Simulation summary

With r2SCAN meta-GGA, we obtain for the (100) surface of BaLaSi2 (Cmcm) (4.6 Å film) a surface energy of 0.9 J/m².

With r2SCAN meta-GGA, we obtain for tellurium at the sulfur position (site 1 of 2) in Cd5S3Se2 (Cm) (1 in 9) a lattice constant a of 7.371 Å, a lattice constant b of 21.32 Å, a lattice constant c of 4.258 Å, a mean distance from the doped site to its 4 nearest neighbours of 2.791 Å and a change in volume per atom of 2.249 %.

Calculations on Sr2Cu3O5 (Cmmm) with r2SCAN+D4 yield a density of states within about 0.4 eV of the Fermi level of 0.252 states/eV per atom.

With DFT (PBEsol), we obtain for the (100) face of NpOSe (P4/nmm) (9.5 Å film) a net moment of 1.0 μB per atom.

With DFT (PBEsol), we obtain for Sc3Pt2Ag3 (P-62m) a density of states within about 0.4 eV of the Fermi level of 0.584 states/eV per atom, a shear modulus (Hill average) of 40.29 GPa, a Young's modulus (Hill average) of 107.8 GPa, an elastic constant C11 of 176.9 GPa, an elastic constant C12 of 91.77 GPa and an elastic constant C13 of 90.45 GPa.

Calculations on Na substituting for Ca in cubic antiperovskite Ca3GeO (Pm-3m) (1 in 24) with MS-PBEl yield a calculated widest gap near the Fermi level of 0.261 eV and a calculated gap between filled and empty levels of 0.000 eV. Measurements on Ca3GeO (Imma) find an optical gap of 0.8 eV (from a Tauc plot for a direct gap, at room temperature, by diffuse reflectance, on a pressed powder).

With r2SCAN meta-GGA, we obtain for a neutral Pt interstitial in PtPbAsO6 (P312) (27-atom cell, from the pure elements) a defect formation energy of 2.3 eV.

With HSE06 hybrid DFT, we obtain for the (010) face of MnRh6Al5 (Cmmm) (6.3 Å film) a net moment of 0.4 μB per atom.

Calculations on neutral antisite phosphorus on the sodium sublattice in Na2TlPS4 (I-42m) (32-atom cell) with r2SCAN meta-GGA yield a mean outward shift of the defect site's first shell of neighbours of -0.197 Å and a largest shift of a host atom of 0.954 Å.

Calculations on the neutral cobalt vacancy (site 2 of 2) in NbW2MoCo8 (P-4m2) (24-atom cell, from the pure elements) with BEEF-vdW (remark: doubtful: it includes the strain energy of another functional's geometry) yield a defect formation energy of 1.7 eV.

With HSEsol, we obtain for Nb5Mo4 (I4/mmm) a density of states within about 0.2 eV of the Fermi level of 0.593 states/eV per atom.

Calculations on ScZnIn (P63mc) with vdW-DF2 yield a density of states within about 0.4 eV of the Fermi level of 0.355 states/eV per atom.

Calculations on cadmium at the copper position in RbCuO (I4/mmm) (1 in 12) with B1WC yield a calculated widest gap near the Fermi level of 0.959 eV, a calculated gap between filled and empty levels of 0.926 eV, a net spin moment of the cell of 0.998 μB and a largest spin moment on one atom of 0.159 μB.

With HISS, we obtain for GeSi11C2 (Cm) a density of states within about 0.4 eV of the Fermi level of 0.009 states/eV per atom.

With HSE06 hybrid DFT, we obtain for the (001) face of CaGeO3 perovskite (Pnma) (7.9 Å film) an ionization potential of 7.2 eV.

With HSE06 hybrid DFT, we obtain for a (101)-oriented film of Ta5Nb2 (about 10 Å thick ({710} on the underlying cubic axes), with Ti for the outermost Ta) a calculated band gap of 0.0 eV.

With HSE06 hybrid DFT, we obtain for iron at the molybdenum position (site 1 of 3) in WMo3S6Te2 (P3m1) (1 in 9) a calculated gap between filled and empty levels of 0.000 eV, a net spin moment of the cell of 2 μB and a largest spin moment on one atom of 2.573 μB.

With AM05, we obtain for Hf4BC3 (Pm-3m) a density of states within about 0.4 eV of the Fermi level of 0.260 states/eV per atom.

With r2SCAN meta-GGA, we obtain for copper at the platinum position in Mg2PtSn (P4/mmm) (1 in 8) a lattice constant a of 3.168 Å, a lattice constant c of 7.685 Å, a mean distance from the doped site to its 8 nearest neighbours of 2.731 Å and a change in volume per atom of 0.276 %.

With BLYP, we obtain for the (010) face of CuMoO4-III (14.5 Å film) (remark: not the ground state) a density of states within about 0.2 eV of the Fermi level of 0.323 states/eV per atom, a spin polarisation near the Fermi level of -27.50 % and a largest spin moment on one atom of 0.570 μB.

Calculations on β-TiCu4 with PET-OMAD-S (machine-learned potential) yield an energy of formation of -0.1 eV per atom. Measurements on it find a formation enthalpy of -27.65 kJ/mol (calorimetry).

Calculations on Ca3HfTi2Ir3Ga3 (Imm2) with PET-OMat-S+D3(BJ) (machine-learned potential) yield a shear modulus (Hill average) of 50.24 GPa, a Young's modulus (Hill average) of 133.7 GPa, a highest zone-centre vibration of the computed cell of 311.8 cm⁻¹, an energy of mixing from CaTiIrGa and CaHfIrGa in the F-43m structure of -1.500 meV/atom, a Poisson's ratio (Hill average) of 0.330 and a longitudinal speed of sound in a polycrystal of 4.488 km/s.

With MVS, we obtain for Sc3MnN (R-3c) a calculated band gap of 0.0 eV.

Calculations on La3Pd (Pnma) with SevenNet-l3i5 (machine-learned potential) (remark: without LO-TO splitting) yield a top optical phonon of 108 cm⁻¹.

With DFT-LDA, we obtain for a two-dimensional structure of Ga4Se3S (C2/m) (2 layers) a mean electron mass of 0.15 electron masses.

Calculations on CsRb3Tl2Cl10 (Pmm2) with HSE06 hybrid DFT yield an energy of formation of -1.4 eV per atom.

With r2SCAN meta-GGA, we obtain for the neutral scandium vacancy (next to 3 Ga and 4 Pd) in Sc4PdGa3 (Pmm2) (32-atom cell) a mean outward shift of the defect site's first shell of neighbours of 0.025 Å and a largest shift of a host atom of 0.103 Å.

With HSE06+D3(BJ), we obtain for MnV2S6 (C2/m) (remark: doubtful) a largest spin moment on one atom of 3.111 μB.

With HISS+SOC, we obtain for Ta2ReS5Se (Cm) a calculated band gap of 0.0 eV.

With mBJ, we obtain for MgZnAg4Si2S8 (Amm2) an onset of strong absorption (10 per μm) of 3.991 eV, a reflectance at 589 nm of 15.59 %, a refractive index at 589 nm of 2.305, an extinction coefficient at 589 nm of 0.000, a refractive index at 193 nm of 2.357 and an extinction coefficient at 193 nm of 1.135.

With HSE06 hybrid DFT, we obtain for rhodium at the ruthenium position in Na4RuH6 (R-3c) (1 in 4) (remark: doubtful) a net spin moment of the cell of 0.499 μB and a largest spin moment on one atom of 0.157 μB.

With r2SCAN+D3(BJ)+SOC, we obtain for KPtF6 (R-3m) an energy of formation of -2.0 eV per atom.